1. rock-salt SrS: PET-OMat-S (machine-learned potential) volume 27.9 Å³/atom; vs measured: volume 27.26 Å³/atom (diffraction)
2. alpha-IrNa2O3: DFT-LDA density of states within about 0.4 eV of the Fermi level 0.541 states/eV per atom, spin polarisation near the Fermi level -26.07 %, largest spin moment on one atom 0.467 μB; vs measured: ordered moment 0.22 μB (single crystal, for Ir, single-crystal neutron diffraction)
3. YInGa2N4 (R3m): WC (remark: doubtful: it includes the strain energy of another functional's geometry) energy of formation -0.58 eV/atom
4. ordered Si0.5Sn0.5 (Pmma, #51), +1.5% biaxial (001) strain at constant perpendicular cell length: DFT (PBE) mean distance to the nearest neighbour 2.569 Å, shortest distance from Sn to its first shell of neighbours 2.651 Å, longest distance from Sn to its first shell of neighbours 2.818 Å
5. VWP2Cl2 (P-6m2, #187): DFT (PBEsol) (remark: doubtful: it includes the strain energy of another functional's geometry) energy of formation -0.09 eV/atom
6. Li6O2ClBr (P4/mmm): MACE-MPA-0 (machine-learned potential) volume 12.4 Å³/atom
7. Nb2HfPb3O9 (Cmmm, #65), ε_biax = -2.4% in the (001) plane: DFT (PBE) density of states within about 0.4 eV of the Fermi level 0.301 states/eV per atom, mean in-plane stress, positive in tension -9.307 GPa
8. Ruddlesden-Popper Sr2TiO4 (I4/mmm): DFT-LDA density 5.217 g/cm³, mean distance to the nearest neighbour 2.080 Å, lattice constant a 3.839 Å, lattice constant c 12.40 Å, mean distance from the Sr site to its 9 nearest neighbours 2.649 Å; vs measured: density 4.7 g/cm³, a = 3.884, c = 12.6 Å (K2MgF4 type)
9. RhVAs (Pnma, #62): DFT (PBE) energy of formation -0.47 eV/atom
10. wurtzite BeS: MACE-MPA-0 (machine-learned potential) shear modulus (Hill average) 55.14 GPa, Young's modulus (Hill average) 142.4 GPa, elastic constant C11 194.2 GPa, elastic constant C12 80.82 GPa, elastic constant C13 62.58 GPa, elastic constant C33 221.6 GPa
11. HfZrTiGeO8 (I-4), +0.75% uniaxial strain along [001]: DFT (PBEsol) volume 10.5 Å³/atom
12. ordered Hf0.125Ti0.875Si (Pm, #6), -0.5% [010] uniaxial strain: r2SCAN meta-GGA lattice constant a 8.256 Å, lattice constant b 3.634 Å, lattice constant c 8.292 Å, density 5.106 g/cm³, mean distance to the nearest neighbour 2.483 Å, shortest distance from Hf to its first shell of neighbours 2.624 Å
13. Si4GeC3 (Cm, #8), +0.75% [010] uniaxial strain: DFT (PBE) lattice constant a 12.37 Å, lattice constant b 3.242 Å, lattice constant c 5.792 Å, density 3.560 g/cm³, mean distance to the nearest neighbour 1.972 Å, shortest distance from Si to its first shell of neighbours 1.903 Å
14. zinc-blende GaSb (F-43m, #216): DFT (PBEsol) bulk modulus 51 GPa; vs measured: bulk modulus 56.5 GPa
15. Mn2CoCuSb2 (R3m): SCAN density of states within about 0.2 eV of the Fermi level 0.322 states/eV per atom, spin polarisation near the Fermi level 69.47 %, largest spin moment on one atom 4.035 μB
16. B2 PtTi (Pm-3m, #221): r2SCAN meta-GGA energy of formation -0.85 eV/atom